Compound & Symmetry & Functional & Remark & Result & lab value \\
\hline
SnInCu & C2/m & r2SCAN & - & Sn 5s PDOS per atom integrated over occupied states 1.6; occupied Sn 5s band centre relative to E$_F$ -6.87 eV; Sn 5p PDOS per atom integrated over occupied states 2.6; occupied Sn 5p band centre relative to E$_F$ -3.26 eV & - \\
Sr$_2$NAt & R$\bar{3}$m & r²SCAN+rVV10 & - & mean Bader atomic volume of strontium 19.8 Å³; mean Bader atomic volume of nitrogen 24.4 Å³; mean Bader atomic volume of astatine 46.6 Å³ & - \\
Mn$_6$V$_5$Ge & Cmmm & r2SCAN & - & V 3d PDOS at E$_F$ (states/eV/V atom) 0.30; Mn 3d PDOS at E$_F$ (states/eV/Mn atom) 0.29; Ge 4s PDOS at E$_F$ (states/eV/Ge atom) 0.036; Ge 4p PDOS at E$_F$ (states/eV/Ge atom) 0.24 & - \\
iron(II,III) oxide (Fe$_3$O$_4$) & Cmcm & r²SCAN+U & - & effective electron mass in the b direction 7.2 m_0; electron m* (∥ a) 16 m_0; c-axis electron effective mass 22 m_0 & - \\
MgCuSi2P4 & I-4 & r2SCAN & - & Cu 3d PDOS at E$_F$ (states/eV/Cu atom) 0.80; Si 3p PDOS at E$_F$ (states/eV/Si atom) 0.091; P 3p PDOS at E$_F$ (states/eV/P atom) 0.84 & - \\
Na2W2O7 & Cmce & r2SCAN & - & volume per atom 14.3 Å³/atom & volume = 14.36 Å³/atom (diffraction) \\
Pt$_4$Tm$_5$ & Pnma & r2SCAN & 4f levels left out & computed band gap with SOC 0.00 eV & - \\
RhCrCs$_2$S$_4$ & C2/c & r²SCAN+rVV10 & - & S 3p PDOS per atom integrated over occupied states 4.6; occupied S 3p band centre relative to the VBM -3.62 eV & - \\
Co$_2$CrTi$_3$P$_6$O$_{24}$ & R3 & r²SCAN+U & - & shear modulus of elasticity 62.1 GPa; tensile modulus 163 GPa; ν 0.31; calculated density 3.37 g cm⁻³; B 143 GPa; universal anisotropic index 0.11 & - \\
YRh2Pt3 & Cmmm & r2SCAN & - & shear modulus of elasticity 86.9 GPa; tensile modulus 228 GPa; ν 0.31; calculated density 14 g cm⁻³; B 204 GPa; universal anisotropic index 0.23 & - \\
NiPd6Ga & Cmmm & r2SCAN & - & logarithmic derivative of the magnetic moment with respect to volume 0.79; B 167 GPa & - \\
Nb$_4$Ag$_2$O$_{11}$ & R3c & r²SCAN shifted to the HSE06 gap & - & n$_∞$ 2.34; optical dielectric constant 5.47; n at 589 nm 2.43; long-wavelength birefringence 0.059; refractive-index anisotropy at 589 nm 0.081; Abbe no. 19 & - \\